## ordered Sc0.5Al0.5N (I41/amd)
mBEEF results
cell volume per atom: 10.0 Å^3/atom

## D022 TaPt3
PET-MAD-S 1.6 (machine-learned potential) results
cell volume per atom: 15.6 Å^3/atom
lab value: TaPt3 (Pmmn): volume 15.39 Å³/atom (diffraction)

## ordered ZnTe0.875S0.125 (P3m1)
PBEsol results
cell volume per atom: 26.7 Å^3/atom

## Rh3Ag2Sb (P-3m1), under biaxial strain of -2.4% in the (0001) plane
r2SCAN+SOC results
cell volume per atom: 15.4 Å^3/atom

## HfPtSSe3 (P3m1), P = 1.5 GPa
r2SCAN+D3(BJ) results
cell volume per atom: 22.0 Å^3/atom

## NbVB2 (Amm2)
PBEsol results
cell volume per atom: 10.1 Å^3/atom

## KMgPCl6 (P312), under biaxial strain of +2.4% in the (10-10) plane
SevenNet-0+D3(BJ) (machine-learned potential) results
cell volume per atom: 28.5 Å^3/atom

## TiS (P63/mmc), -2.4% biaxial strain in the (10-10) plane
HISS results
cell volume per atom: 14.0 Å^3/atom
lab value: unstrained TiS (P63/mmc): volume 15.18 Å³/atom (diffraction)

## Rb2CsNbSe4 (I-42m)
SevenNet-0 (machine-learned potential) results
remark: doubtful: it relaxed to a cell whose proportions differ from the given one's by over 8%
cell volume per atom: 48.8 Å^3/atom

## BaHfN2 (P4/nmm)
mBEEF results
cell volume per atom: 17.7 Å^3/atom

## BaSr2SiO5 (Fmmm)
SevenNet-0+D3(BJ) (machine-learned potential) results
cell volume per atom: 15.3 Å^3/atom

## HfSnGe2O8 (Cmmm)
r2SCAN results
cell volume per atom: 10.8 Å^3/atom

## Ga2Al2BP5 (R3m), +0.5% biaxial strain in the (10-10) plane
PET-OMat-S+D3(BJ) (machine-learned potential) results
cell volume per atom: 18.6 Å^3/atom

## KSrSb (F-43m)
vdW-DF2 results
cell volume per atom: 45.0 Å^3/atom

## Cu3AuSb8 (C2/m)
r2SCAN results
cell volume per atom: 23.9 Å^3/atom

## α-molybdic anhydride (Pnma)
LDA results
cell volume per atom: 11.9 Å^3/atom
lab value: volume 12.69 Å³/atom (diffraction)

## ordered Zr0.5Hf0.5C (R3m)
TM results
cell volume per atom: 16.0 Å^3/atom

## CdIn2HfO6 (R3)
r2SCAN results
cell volume per atom: 12.9 Å^3/atom

## Sc2SbS (R3m)
PBEsol results
cell volume per atom: 21.1 Å^3/atom

## Cu2VTe4 (P-42m)
rVV10 results
cell volume per atom: 28.4 Å^3/atom

## ordered Mg0.5Hg0.5BeTe2 (P-42m)
r2SCAN results
cell volume per atom: 28.2 Å^3/atom

## AuCu3 (I4/mmm)
PBEsol results
cell volume per atom: 12.8 Å^3/atom
lab value: AuCu3 (Pm-3m): volume 13.08 Å³/atom (diffraction)

## Rb2KTcO4 (I-4), P = 5 GPa
PBEsol results
cell volume per atom: 17.4 Å^3/atom

## ZrIrP (P-62m)
LDA results
cell volume per atom: 14.9 Å^3/atom